Experiment gives Cu2GeSe3 (Cc) a formation enthalpy of -173.9 kJ/mol (powder, 298 K, EMF with a solid Cu+ electrolyte).
Q: What does PET-OMat-S (machine-learned potential) give for copper germanium selenide (Cu<sub>2</sub>GeSe<sub>3</sub>) [P31m, #157]?
A: The ΔE<sub>f</sub> is -0.19 eV atom⁻¹.

Task: estimate the r²SCAN+D3(BJ) result for ZrPt2Se3Te3 [P3m1].
Answer: ΔE<sub>f</sub> -0.62 eV atom⁻¹

Task: estimate the r²SCAN result for MgTlBi [F-43m, #216].
Answer: ΔE<sub>f</sub> -0.13 eV atom⁻¹

Task: estimate the r²SCAN-L result for Ti2RuMoC4 [P2/m, monoclinic] (remark: doubtful: it includes the strain energy of another functional's geometry).
Answer: ΔE<sub>f</sub> -0.35 eV atom⁻¹